Calculated properties

Calculations on tetragonal LaRh2P2 [No. 139] with PET-OMAD-S (machine-learned potential) yield a lowest optical phonon frequency at Γ (imaginary shown as negative) of 82.81 1/cm.
With r²SCAN+D3(BJ)-ATM, we obtain for the (1 1 0) surface plane of orthorhombic CaCuO2 [No. 65] (8.1 Å film) a work function φ of 5.94 eV.
Calculations on substitutional Bi on the Sn site in tetragonal Cu2HgSnTe4 [No. 121] (1 in 4) with sX-LDA yield a net spin magnetization integrated over the cell of 1 μB and a largest on-site spin moment of 0.068 μB.
Calculations on substitutional H on the O site (site 2 of 2) in ramsdellite titanium dioxide (1 in 16) with PBEsol+SOC yield a net spin magnetization integrated over the cell of 0.998 μB, a largest on-site spin moment of 0.326 μB and a magnitude of the largest atomic orbital magnetic moment of 0.006 μB.
Calculations on rutile molybdenum dioxide with PBEsol yield a volume per atom of 11.3 Å³/atom. In the lab, it shows a volume of 11.02 Å³/atom (diffraction).
Calculations on the (11-20) surface of TiNb2N3 [P-6m2] (8.7 Å film) with r²SCAN+D3(BJ)+SOC yield a density of states within about 0.2 eV of the Fermi energy of 0.538 states/eV per atom.
With MACE-MPA-0 (machine-learned potential), we obtain for the (1 1 0) surface plane of monoclinic Pd4AgO8 [No. 12] (5.2 Å film) a γ_surf of 0.80 J/m^2.
With OFR2, we obtain for C substituting for N (3-fold site) in KH8N3 [C2221] (1 in 18) a calculated energy separation between the highest filled and lowest empty states of 1.167 eV.
Calculations on tetragonal LaYMg4Cd2 [No. 123] with HSE12 yield a calculated band gap of 0.00 eV.
Calculations on the (11-20) surface plane of rhombohedral Sc4Zn3Al [No. 166] (4.7 Å film) with r2SCAN yield a work function φ of 3.61 eV.
Calculations on rhombohedral SrAu2Cu [No. 166] with SevenNet-l3i5 (machine-learned potential) yield a lowest optical phonon frequency at Γ (imaginary shown as negative) of 54.89 1/cm.
With SCAN+rVV10, we obtain for substitutional Sn on the Si site in wurtz-stannite Cu2HgSiSe4 (1 in 4) (remark: doubtful: it includes the strain energy of another functional's geometry) a substitution energy of 0.48 eV.
Calculations on the (010) surface of YScIn2N4 [P21/m] (6.6 Å film) with r2SCAN yield a γ_surf of 2.04 J/m^2.
With r2SCAN, we obtain for the (311) surface of Mg3Ga [Pm-3m] (11.7 Å film) a work function φ of 3.68 eV.
With HSE06, we obtain for substitutional Se on the O site (next to 2 Si) in K2NiF4-type dicalcium silicate (1 in 20) a calculated widest gap in the density of states around EF of 5.243 eV and a calculated energy separation between the highest filled and lowest empty states of 5.243 eV.
With r2SCAN, we obtain for substitutional Sn on the Ga site in monoclinic CsGaS3 [No. 14] (1 in 8) a cell length a of 7.607 Å, a b lattice parameter of 12.79 Å, a c of 6.527 Å, a mean dopant–neighbour distance over the 4 closest atoms of 2.577 Å and an atomic volume change ΔΩ/Ω0 of 2.137 %.
Calculations on substitutional Bi on the Sc site in rhombohedral ScHCl [No. 166] (1 in 8) with rev-vdW-DF2 yield a density of states within about 0.4 eV of the Fermi energy of 0.192 states/eV per atom.
Calculations on monoclinic Ca2PtCuAl4 [No. 6] with r2SCAN yield a density of states within about 0.4 eV of the Fermi energy of 0.363 states/eV per atom.
With HSE06, we obtain for substitutional Pb on the Al site in MoSi2-type Au2Al [No. 139] (1 in 9) a density of states within about 0.4 eV of the Fermi energy of 0.234 states/eV per atom.
With HSE06, we obtain for hexagonal Ag2In [No. 189] (remark: doubtful: the k-mesh, or the interpolation on it, may be too coarse) a density of states within about 0.4 eV of the Fermi energy of 0.236 states/eV per atom.
Calculations on trigonal MgHgBeS3 [No. 156] with PBEsol yield a volume per atom of 20.5 Å³/atom.
Calculations on a two-dimensional (2D) nanosheet of monoclinic Hf2Ti2SnS10 [No. 12] (1 layer) with HSE06+D3(BJ) yield an ionization potential (IP) of 6.91 eV.
With r²SCAN+rVV10, we obtain for the (010) surface of IrCo4Al5 [Cmmm] (10.1 Å film) a γ_surf of 2.70 J/m^2.
With optB88-vdW, we obtain for orthorhombic Hf2Zn2Ga [No. 65] a density of states within about 0.2 eV of the Fermi energy of 0.455 states/eV per atom.
Calculations on rhombohedral magnesium hafnate [No. 148] with mTASK yield a conduction-band effective mass of 2.37 mₑ.
With r2SCAN, we obtain for the (1 1 1) surface plane of L12-ordered AgCu3 (6.4 Å film) a work function φ of 4.76 eV.
With r2SCAN, we obtain for a neutral Ti-on-Pd antisite in TiPdGe [P-6m2] (36-atom cell, from the pure elements) an E_f of 1.28 eV.
With EAM (force field), we obtain for the (1 0 0) surface plane of orthorhombic FePtCu [No. 44] (6.7 Å film) a γ_surf of 2.55 J/m^2.
Calculations on the (001) surface of TiNb5Mo6 [Immm] (6.8 Å film) with vdW-DF3-opt2 yield a density of states within about 0.2 eV of the Fermi energy of 1.220 states/eV per atom.
Calculations on a (10-10) film of Mg5Cu (about 9 Å thick ({11-20} on the underlying hexagonal axes)) with PBEsol+D3(BJ) yield a density of states within about 0.2 eV of the Fermi energy of 0.458 states/eV per atom.
With PBEsol, we obtain for hexagonal TiTaAl [No. 194] (remark: without LO-TO splitting) a highest Γ-point phonon frequency of 357 1/cm.
Calculations on substitutional Cd on the Li site in orthorhombic Rb2LiAs [No. 63] (1 in 8) with HSE06 yield a calculated widest gap in the density of states around EF of 1.017 eV and a calculated energy separation between the highest filled and lowest empty states of 0.000 eV.